DFT results

compound, symmetry, case, functional, computed band gap [eV], measured
NbMoW2Se8, Pmm2, -, r2SCAN+D3(BJ), 0.00, -
ZrSSe, P3m1, -, HSE06 hybrid DFT, 1.11, "ZrSSe (alloy, P-3m1): band gap = 1.32 eV (optical absorption)"
HfZrS4, P-1, -, PBE0, 2.18, -
rock-salt PbTe(001) surface, -, 16.1 Å film, DFT (PBEsol), 0.75, bulk PbTe (Fm-3m): band gap = 0.3 eV (298 K)
ordered Zn0.5Cd0.5Te, Pm, -, HSE06@PBE, 1.71, -
rock-salt GeC(001) surface, -, 8.7 Å film, DFT-LDA, 0.00, -
Mg2NiZnSn2, R3m, "(11-20) surface, 8.7 Å film", DFT-LDA, 0.00, -
Sb2Se3, -, 2D sheet, DFT-LDA, 0.73, -
Al4P2AsSb, R3m, "(11-20) surface, 8.1 Å film", HSE06 hybrid DFT, 1.59, -
body-centered tetragonal C(101) surface, -, "10.8 Å film, hydrogen-capped", HSE06 hybrid DFT, 2.68, "bulk C (diamond, Fd-3m): band gap = 5.3 eV (0 K)"
brucite MgH2O2, P-3m1, "2D sheet, 1 layer", HSE06@PBE, 4.96, -
MgO, Fm-3m, -, r2SCAN meta-GGA, 5.68, "band gap = 7.8 eV (rock-salt, approximate)"
CdMg3SeTe2S, Pmm2, -, WC, 1.39, -
wurtzite CdTe(10-10) surface, P63mc, 7.9 Å film, PW91, 1.41, "CdTe (P63mc): band gap = 1.47 eV (film, UV-Vis absorption)"
In2GaP2As(010) surface, Imm2, 8.3 Å film, DFT (PBE), 0.95, -
ZrMoTe8, P422, -, DFT (PBE), 0.00, -
VMoN2, P-6m2, "(11-20) surface, 8.5 Å film", DFT-LDA, 0.00, -
rock-salt BaS, Fm-3m, "(110) surface, 11.2 Å film", HSE06 hybrid DFT, 2.50, "bulk BaS (rock salt, Fm-3m): band gap = 3.8 eV"
Li3PSe4(100) surface, I-42m, 11.9 Å film, HSE06 hybrid DFT, 2.32, -
ScIn3O6, R3, -, r2SCAN0, 4.83, -
2H-Ge(10-10) surface, -, "6.9 Å film, hydrogen-capped", DFT (PBEsol), 0.87, -
SnS2(110) surface, I-42d, 11.7 Å film, DFT (PBEsol), 1.46, "bulk SnS2 (hexagonal, P-3m1): band gap = 2.3 eV"
rhombohedral BN, -, "2D sheet, 4 layers", rev-vdW-DF2, 4.03, "BN (R3m): optical gap = 6.15 eV (film, 1 layer, 4 K, deep-UV reflectance contrast)"
InBi, -, "slab cut parallel to the (100) plane, about 10 Å thick, with P for the outermost Bi", LDA (VWN), 0.00, -